Calculated properties

compound  space group  system  measured  method  computed energy gap [eV]
Ga<sub>2</sub>NbSc(110) surface  P4/mmm, #123  slab thickness = 10.2 Å  -  GGA-PBEsol  0.00
GeSi<sub>3</sub>(11-20) surface  P3m1, #156  hydrogen-terminated film, 7.7 Å thick  -  PBE0@PBE  2.94
GaIn<sub>3</sub>N<sub>4</sub>(010) surface  Cm, #8  slab thickness = 8.7 Å  -  HSE06  1.39
Al<sub>2</sub>SrSi<sub>2</sub>(10-11) surface  P-3m1, #164  slab thickness = 9.7 Å  -  GGA-PBEsol  0.00
HfSiC<sub>2</sub>(11-20) surface  P6<sub>3</sub>mc, #186  slab thickness = 6.7 Å  -  HSE06@PBE  1.82
LuCsS<sub>2</sub>(11-20) surface  P6<sub>3</sub>/mmc, #194  slab thickness = 7.9 Å  -  GGA-PBEsol  2.51
CsI<sub>3</sub>(010) surface  Pnma, #62  slab thickness = 13.6 Å  bulk CsI3 (Pnma): band gap 1.79 eV (single crystal)  LDA  1.74
SnCs<sub>2</sub>ICl<sub>5</sub>  I4mm, #107  -  -  GGA-PBE  1.69
In2AlPAs2  Cm  -  -  GGA-PBEsol  0.62
BiS<sub>2</sub>  C2/m, #12  -  optical gap 1.1 eV (at an unstated temperature, by UV-Vis-NIR spectroscopy)  r²SCAN  1.39
WSSe  Cm, #8  free-standing 2D crystal, 2-layer  WSSe (P3m1): optical gap 1.84 eV (film, 1 layer, photoluminescence band centre)  HSE06@PBE  1.91
α-ThSi2-type LaSi<sub>2</sub>  -  -  band gap 0 eV (tetragonal, a metal, no gap)  GGA-PBEsol  0.00
ScGaN2  C2  -  -  GGA-PBEsol  1.40
BeBrCl  Ima2, #46  -  -  r²SCAN+D3(BJ)  6.41
CdAlGaSe4  C2  -  -  TPSS  1.84
Ge2STe  Pmn21  -  -  HSE06  0.84